First-principles data

| formula | space group | method | remark | ω_max(Γ) [1/cm] | measured |
|---|---|---|---|---|---|
| BaMgOTe | R3m, #160 | SevenNet-l3i5+D3(BJ) (machine-learned potential) | without LO-TO splitting | 308 | - |
| Na4HgP2 | R-3m | DFT-r2SCAN | without LO-TO splitting | 342 | highest zone-centre phonon = 350 cm⁻¹ (powder, far-infrared absorption) |